{"compound": "orthorhombic molybdenum borocarbide (Mo2BC)", "space_group": "No. 63", "method": "MS2", "bulk modulus B0 [GPa]": 338}
{"compound": "tetragonal thallium indium diselenide", "space_group": "No. 140", "method": "vdW-DF-cx", "mean atomic volume [Å³/atom]": 27.3, "observed": "volume 27.90 Å³/atom (diffraction)"}
{"compound": "tetragonal dimanganese boride", "space_group": "No. 140", "method": "rev-vdW-DF2", "E_form [eV atom⁻¹]": -0.44, "observed": "formation enthalpy -91.6 kJ/mol, or -0.316 eV/atom (tetragonal, 298 K)"}
{"compound": "A15 Zr3Au", "space_group": "Pm-3n", "method": "vdW-DF2", "E_form [eV atom⁻¹]": -0.30}
{"compound": "spinel zinc gallate", "method": "r2SCAN0", "electronic part of the relative permittivity (εel)": 3.47, "observed": "electronic permittivity 3.78 (single crystal, infrared ellipsometry)"}
{"compound": "chiolite (Na5Al3F14)", "method": "optB88-vdW", "E_form [eV atom⁻¹]": -3.47, "observed": "formation enthalpy -7581.4 kJ/mol, or -3.5716 eV/atom (chiolite, single crystal, 298.15 K, solid-electrolyte emf)"}
{"compound": "monoclinic YCd4O(BO3)3", "space_group": "No. 8", "method": "vdW-DF2", "a-axis lattice constant [Å]": 8.126, "unit-cell parameter b [Å]": 16.188, "unit-cell parameter c [Å]": 3.574, "lattice angle β [degrees]": 100.18}
{"compound": "kagome CsTi3Bi5", "method": "DFT-PBE", "bulk modulus B0 [GPa]": 22}
{"compound": "orthorhombic BaHgSe2", "space_group": "No. 26", "method": "DFT-r2SCAN", "mean atomic volume [Å³/atom]": 32.0, "observed": "volume 30.76 Å³/atom (153 K, diffraction)"}
{"compound": "c-Zr3N4", "space_group": "I-43d", "method": "PBE+D3", "calculated minimum direct band gap [eV]": 0.77, "observed": "band gap 1.6 eV (cubic Th3P4 type, direct; spectroscopy combined with theory, soft X-ray spectroscopy)"}
{"compound": "CsCl-type thallium(I) iodide", "method": "HSE06+D3", "calculated minimum direct band gap [eV]": 2.48, "observed": "TlI (Cmcm): band gap 2.87 eV (single crystal, 2 K, polarised reflectance)"}
{"compound": "Cr5B3", "space_group": "I4/mcm", "method": "HSEsol", "magnetic moment [μ_B/atom]": 0.36}
{"compound": "CaF2-type cobalt disilicide", "method": "HSEsol", "E_form [eV atom⁻¹]": -0.38, "observed": "formation enthalpy -103 kJ/mol"}
{"compound": "B20 iron monosilicide", "method": "DFT-HSE06", "calculated minimum direct band gap [eV]": 0.36, "observed": "smallest direct gap 0.07 eV (cubic FeSi (B20), single crystal, 7 K, spectroscopic ellipsometry)"}
{"compound": "rhombohedral rhenium(III) chloride (ReCl3)", "space_group": "No. 166", "method": "vdW-DF-cx", "a-axis lattice constant [Å]": 10.168, "unit-cell parameter c [Å]": 20.915, "observed": "a = 10.33, c = 20.36 Å (single crystal, high-temperature form, hexagonal axes, X-ray diffraction)"}
{"compound": "BaCrO4", "space_group": "Pnma", "method": "revPBE+D3", "E_form [eV atom⁻¹]": -2.39, "observed": "formation enthalpy -1428 kJ/mol (298 K)"}
{"compound": "yellow-phase CsSnI3", "space_group": "Pnma", "method": "revPBE+D3", "calculated minimum direct band gap [eV]": 2.20}
{"compound": "B1 lead(II) selenide", "method": "r2SCAN+rVV10, Reuss's bound at 300 K", "bulk modulus B0 [GPa]": 51, "observed": "bulk modulus 47.9 GPa (rock salt, 298 K, high-pressure neutron powder diffraction)"}
{"compound": "cubic CoPt3", "space_group": "No. 221", "method": "PBE+D3", "modulus of elasticity in shear (isotropic) [GPa]": 105, "Young's modulus (isotropic average) [GPa]": 276, "polycrystalline Poisson's ratio ν": 0.319, "elastic modulus C11 [GPa]": 352, "elastic modulus C12 [GPa]": 205, "elastic modulus C13 [GPa]": 205, "observed": "C11 297 GPa (L12 ordered (Cu3Au type), single crystal, 300 K, inelastic neutron scattering)"}
{"compound": "post-perovskite calcium iridate", "method": "r2SCAN+D3", "E_form [eV atom⁻¹]": -1.94}
{"compound": "tetragonal silver thiogallate", "method": "r2SCAN0", "E_form [eV atom⁻¹]": -0.73, "observed": "formation enthalpy -302.8 kJ/mol (298 K, EMF)"}
{"compound": "cubic PrRu4P12", "space_group": "No. 204", "method": "DFT-HSE06", "remark": "4f moments left out", "magnetic moment [μ_B/atom]": 0.00}
{"compound": "double perovskite barium magnesium tungstate", "method": "DFT-HSE06", "electronic part of the relative permittivity (εel)": 4.04}
{"compound": "copper (Cu)", "method": "DFT (LDA)", "mean atomic volume [Å³/atom]": 10.9, "observed": "volume 11.60 Å³/atom (diffraction)"}
{"compound": "orthorhombic perovskite lanthanum gallate", "method": "r2SCAN0", "electronic part of the relative permittivity (εel)": 4.16}
{"compound": "Heusler Co2MnSi", "method": "DFT (LDA)", "magnetic moment [μ_B/atom]": 1.25, "observed": "net moment 1.24 μB/atom (at 5 K, by SQUID magnetometry, on a polycrystal)"}
{"compound": "cubic tricobalt tetroxide", "method": "r2SCAN0", "a-axis lattice constant [Å]": 8.033, "observed": "a = 8.09 Å (H1_1 (spinel type), diffraction)"}
{"compound": "antifluorite potassium selenide", "method": "PBE+D3", "calculated band gap [eV]": 2.21}
{"compound": "monoclinic chromium tetraphosphide (CrP4)", "space_group": "No. 15", "method": "DFT-PBEsol", "calculated band gap [eV]": 0.00}
{"compound": "rhombohedral AgBiP2Se6", "space_group": "No. 148", "method": "r2SCAN+rVV10", "a-axis lattice constant [Å]": 6.665, "unit-cell parameter c [Å]": 40.044, "observed": "a = 6.644, c = 39.636 Å (powder X-ray diffraction)"}
{"compound": "chalcopyrite silver aluminium telluride", "method": "DFT-PBE", "mean atomic volume [Å³/atom]": 31.4, "observed": "volume 29.31 Å³/atom (diffraction)"}
{"compound": "orthorhombic manganese sesquioxide (Mn2O3)", "space_group": "No. 61", "method": "PBE+D3", "remark": "D3 may have made this false", "E_form [eV atom⁻¹]": -1.67, "observed": "formation enthalpy -958.1 kJ/mol (orthorhombic, 298 K)"}